## GeRuSi (Pnma)
LAK results
computed band gap: 0.00 eV

## Mo2C (Pbcn)
DFT-PBEsol results
computed band gap: 0.00 eV
experimental value: band gap 0 eV (alpha-Mo2C, orthorhombic, a metal, no gap)

## cadmium hafnate (R3), 88% unlike-species pairs, R3 ordering
DFT-r2SCAN results
computed band gap: 2.93 eV

## BaAg2TiTeS2Se (P1)
DFT-HSE06 results
computed band gap: 1.92 eV

## tantalum pentafluoride (P4/n)
rev-vdW-DF2 results
computed band gap: 5.23 eV

## beta-beryllium oxide
GLLB-SC results
computed band gap: 11.00 eV
experimental value: BeO (P63mc): band gap 10.6 eV

## BaAgAl6 (P4/mmm), on the lattice of BaAgZn6
DFT-PBEsol results
computed band gap: 0.00 eV

## CuZn2P2O8 (P-1)
DFT-r2SCAN results
computed band gap: 1.57 eV

## FeGeAl (I4mm)
DFT-HSE06 results
computed band gap: 0.00 eV

## Na4WO5 (I4)
DFT-HSE06 results
computed band gap: 5.27 eV

## Ru3Pd3Al5Sn (Cmm2), under biaxial strain of +0.5% in the (001) plane
TASK results
computed band gap: 0.00 eV

## IrPt3 (Pm-3m)
r²SCAN+rVV10 results
computed band gap: 0.00 eV

## Cu3AgO4 (Cmmm)
DFT-HSE06 results
computed band gap: 0.00 eV

## PdCrSe4 (P2/m), ferromagnetic (010) planes stacked antiferromagnetically
DFT-HSE06 results
computed band gap: 0.00 eV

## Cu2NiSnO4 (P2/m), two-up, two-down spin sequence
HSEsol results
computed band gap: 1.94 eV

## Lu8AsPS4 (Amm2)
vdW-DF-C09 results
computed band gap: 0.00 eV

## C36H30N4 (P-1), pressurized to 2 GPa
HSE06+D3(BJ) results
computed band gap: 1.22 eV

## Tl2Li2SeTe (P4mm), keeping the K2Li2SeTe lattice
MN12-SX results
computed band gap: 1.39 eV

## Zr3TiC2Sn2 (P3m1), +1.2% strain applied along the [11-20] axis
DFT-HSE06 results
computed band gap: 0.00 eV

## Ga4C2SSe (I-4), keeping the Al4C2SSe lattice
M06-SX results
computed band gap: 2.29 eV

## Ti2CoPd2Si4 (P-3m1)
LDA (VWN) results
computed band gap: 0.00 eV

## Ti2Ir2Zn (P4/mbm), keeping the Hf2Ir2Zn lattice
DFT (LDA) results
computed band gap: 0.00 eV

## CdPb4S4Se (R3m), +0.75% strain applied along the [11-20] axis
GW (G₀W₀@r²SCAN) results
computed band gap: 0.94 eV

## Al2InGaSe2S2 (Cm), 0% unlike-species pairs, Cm ordering
r²SCANh results
computed band gap: 2.31 eV

## NbVNi4 (Pmmn)
mTASK results
computed band gap: 0.00 eV

## YInSe3 (R3m)
rev-vdW-DF2 results
computed band gap: 0.69 eV

## KAlTe2 (P42/m), under biaxial strain of +3% in the (001) plane
GW (G₀W₀@r²SCAN) results
computed band gap: 3.94 eV

## manganese aluminum (P4/mmm)
PBEsol+DMFT results
computed band gap: 0.00 eV

## Fe3Pt12Al (P4/mmm), under biaxial strain of +1.5% in the (001) plane
DFT-HSE06 results
computed band gap: 0.00 eV

## RbSnTe2 (I4/mcm)
DFT-r2SCAN results
computed band gap: 0.00 eV

## AgCNS (C2/c), +2.25% shear, axes [100] and [010]
DFT-HSE06 results
computed band gap: 3.53 eV
experimental value: AgCNS (C2/c): band gap 3.4 eV (powder, nanostructure, diffuse reflectance)

## CaZnCdWO6 (R3)
DFT-HSE06 results
computed band gap: 4.39 eV